Q: What does HSE give for TaCoNiAl<sub>5</sub> in Pmm2 (on the lattice of TaNbNiAl5)?
A: The density of states within about 0.2 eV of the Fermi level is 0.305 states/eV per atom, the shear modulus (Hill average) is 53.78 GPa, the Young's modulus (Hill average) is 135.6 GPa, the Poisson's ratio (Hill average) is 0.260, the longitudinal speed of sound in a polycrystal is 5.300 km/s and the transverse speed of sound in a polycrystal is 3.016 km/s.

Q: What does HLE16 give for Hf<sub>4</sub>ZrS<sub>6</sub>Se<sub>4</sub> in P3m1 (at 1 GPa)?
A: The mean electron mass is 0.74 electron masses.

Q: What does rev-vdW-DF2 give for RhTeBr in C2/m?
A: The volume is 24.8 Å³ per atom.

Q: What does mTASK give for GdOH in R-3m (-1.5% biaxial strain in the (0001) plane)?
A: The net moment is 2.33 μB per atom.

Q: What does r²SCAN give for tetragonal Mo5Si3 in I4/mcm (at 6 GPa)?
A: The volume is 13.9 Å³ per atom.
In the lab, Mo5Si3 (I4/mcm) at ambient pressure shows a volume of 14.17 Å³/atom (diffraction).

Task: estimate the r²SCAN result for TaCo in P4/mmm.
Answer: density 14.40 g/cm³, mean distance to the nearest neighbour 2.658 Å, lattice constant a 2.783 Å, lattice constant c 3.573 Å and mean distance from the Co site to its 12 nearest neighbours 2.699 Å

Q: What does r²SCAN give for Nb<sub>5</sub>CN<sub>4</sub> in R-3m (at 10 GPa)?
A: The change in volume is -2.969 %.

Q: What does r²SCAN give for In4AsP3S8Se8 in C2?
A: The hole mass (harmonic mean over directions) is 0.776 m_e.

Q: What does GGA-PBEsol give for WP<sub>4</sub> in C2/c?
A: The energy of formation is -0.32 eV per atom.

Q: What does HISS give for IrCu<sub>4</sub>Ag in P3m1 (+3% uniaxial strain along [11-20], other dimensions held) (remark: doubtful: the average over energy may be far from the value at the Fermi level itself, and can even change the other way)?
A: The density of states within about 0.2 eV of the Fermi level is 0.343 states/eV per atom.

Q: What does HSE give for MnGa<sub>2</sub>Se<sub>4</sub> in I-4 (-0.5% uniaxial strain along [001])?
A: The calculated band gap is 2.53 eV.
Experiment gives unstrained MnGa2Se4 (defective chalcopyrite, I-4) a band gap of 2.67 eV (single crystal, 0 K, temperature-dependent optical absorption).

Task: estimate the DFT-LDA result for Nb<sub>3</sub>Ga<sub>2</sub> in P4/mbm (on the lattice of Hf3Ga2).
Answer: density of states within about 0.2 eV of the Fermi level 0.458 states/eV per atom

Task: estimate the rev-vdW-DF2 result for Sn<sub>2</sub>ZrSSe<sub>5</sub> in P3m1.
Answer: mean electron mass 0.41 electron masses

Task: estimate the r²SCAN result for V3Cr3Sb2 in R32 (at 10 GPa).
Answer: density of states within about 0.2 eV of the Fermi level 0.723 states/eV per atom

Task: estimate the SevenNet-l3i5 (machine-learned potential) result for MoAu in Pm-3m (remark: without LO-TO splitting).
Answer: top optical phonon 150 cm⁻¹

Task: estimate the r²SCAN+D3(BJ) result for TiV<sub>3</sub>Te<sub>8</sub> in R-3m (spins up-up-down).
Answer: density of states within about 0.4 eV of the Fermi level 0.581 states/eV per atom, spin polarisation near the Fermi level 11.22 %, largest spin moment on one atom 1.575 μB and energy relative to the parallel start 39.45 meV per V atom

Q: What does HSE03 give for FeSbO<sub>4</sub> in I4<sub>1</sub>md (-1.2% biaxial strain in the (001) plane)?
A: The net moment is 0.00 μB per atom.

Q: What does MACE-MPA-0+D3(BJ) (machine-learned potential) give for Sb<sub>4</sub>O<sub>2</sub>S<sub>2</sub>TeSe in P-1 (P-1 order with 100% unlike pairs)?
A: The bulk modulus is 31 GPa.

Q: What does GGA-PBEsol give for TaMo<sub>6</sub>Cr in C2/m (Cmmm order)?
A: The volume is 15.1 Å³ per atom.

Q: What does r²SCAN+D3(BJ) give for La<sub>4</sub>SiGeBr<sub>4</sub> in P2/m (+1.2% shear strain between [100] and [010]) (remark: doubtful)?
A: The mean electron mass is 0.41 electron masses.

Q: What does HSE give for Pb<sub>2</sub>I<sub>3</sub>Br in P-3m1 (on the lattice of Ba2I3Br)?
A: The mean distance to the nearest neighbour is 3.352 Å and the mean distance from the Pb site to its 11 nearest neighbours is 3.804 Å.

Task: estimate the r²SCAN result for Pb<sub>2</sub>CdSnSe<sub>4</sub> in R-3m.
Answer: energy of formation -0.60 eV per atom

Q: What does HSE give for Ag4Cl2IBr in I-4?
A: The energy of formation is -0.56 eV per atom.

Task: estimate the GGA-PBEsol result for CdCN2 in R-3m (-1.6% biaxial strain in the (0001) plane) (remark: doubtful).
Answer: hole mass (harmonic mean over directions) 0.805 m_e